Na2Mn2O3 (P43212): calculated and measured properties

Lattice constant a: calculated: PBE+U 6.49 Å | experiment: 6.42 Å (293 K, diffraction)
Lattice constant c: calculated: PBE+U 9.449 Å | experiment: 9.476 Å (293 K, diffraction)
Volume: calculated: r2SCAN+U 13.47 Å³/atom; PBE+U 14.21 Å³/atom | experiment: 13.95 Å³/atom (293 K, diffraction)